DFT results

Measurements on unstrained Ga (Cmce) find a band gap of 0 eV (a metal, no gap). DFT-PBEsol predicts that gallium in No. 64 (biaxially strained by -1.2% in the (001) plane) has a calculated band gap of 0.00 eV. DFT-PBEsol gives Li2AuCl3 in No. 164 a harmonic average of the effective mass of holes over crystal directions of 1.168 m₀. rSCAN predicts that Cu3Co in Pmm2 has a magnetic moment per atom of 0.46 μB per atom. GW (G0W0 from PBE) gives selenium disulfide in No. 5 (biaxially strained by -1% in the (010) plane) a calculated band gap of 2.11 eV. SevenNet-0 (machine-learned potential) predicts that YSc4InN6 in C2/m (+2.4% biaxial strain in the (001) plane) has an energy difference ΔE with respect to the unstrained lattice of 15.54 meV per atom and a ⟨σ∥⟩ (tension positive) of 8.253 GPa. PET-MAD-S 1.6 (machine-learned potential) predicts that InAlN2 in P3m1 (+3% uniaxial strain along [0001], other dimensions held) has an energy difference ΔE with respect to the unstrained lattice of 12.41 meV per atom and a uniaxial stress σ (positive in tension) of 10.08 GPa. GFN1-xTB (tight binding) gives hcp Ru in P63/mmc (-3% biaxial strain in the (10-10) plane) an energy difference ΔE with respect to the unstrained lattice of 41.47 meV per atom and a ⟨σ∥⟩ (tension positive) of -17.41 GPa. HSE06@PBE gives Ga5BiAl2O12 in No. 146 a calculated band gap of 3.32 eV.